* ordered Si₀.₅Ge₀.₅ [Pmma, orthorhombic]: PBE volume 21.9 Å³ per atom
* Mn2PtPd3Ni6 [Pmm2]: PBE volume 12.9 Å³ per atom
* VW2NbS8 [Pmm2], -1.6% biaxial strain in the (010) plane: PBE+D3(BJ) volume 17.0 Å³ per atom
* sodium silver tantalum oxide (NaAgTa₂O₆) [R3, rhombohedral], at 2 GPa: PBEsol volume 11.8 Å³ per atom
* PbSe₂Te₂Zn₃ [R3m, rhombohedral]: PBE volume 31.7 Å³ per atom
* yttrium gallium aluminum nitride (YGaAl₄N₆) [Cm, monoclinic], +4.5% biaxial strain in the (100) plane: MACE-MPA-0 (machine-learned potential) volume 12.5 Å³ per atom
* gold indium chromium telluride (AuInCr₄Te₈) [F4̄3m, cubic]: PBEsol volume 26.5 Å³ per atom
* geversite (platinum diantimonide): vdW-DF2 volume 26.6 Å³ per atom [experiment: volume = 22.28 Å³/atom (diffraction)]
* Co-Ag-Ni compound Co₅AgNi₄ [P3m1, trigonal]: PET-OMat-S (machine-learned potential) volume 11.6 Å³ per atom
* A15 triniobium aluminide [Pm3̄n, cubic]: PET-OMat-S (machine-learned potential) volume 17.7 Å³ per atom
* ordered SnS₁.₅Te₀.₅ [C2, monoclinic]: r2SCAN volume 32.3 Å³ per atom
* ζ′-Au₅Sn, -3% uniaxial strain along [1-100]: PBE volume 18.8 Å³ per atom [experiment: unstrained Au5Sn (R32): volume = 17.88 Å³/atom (diffraction)]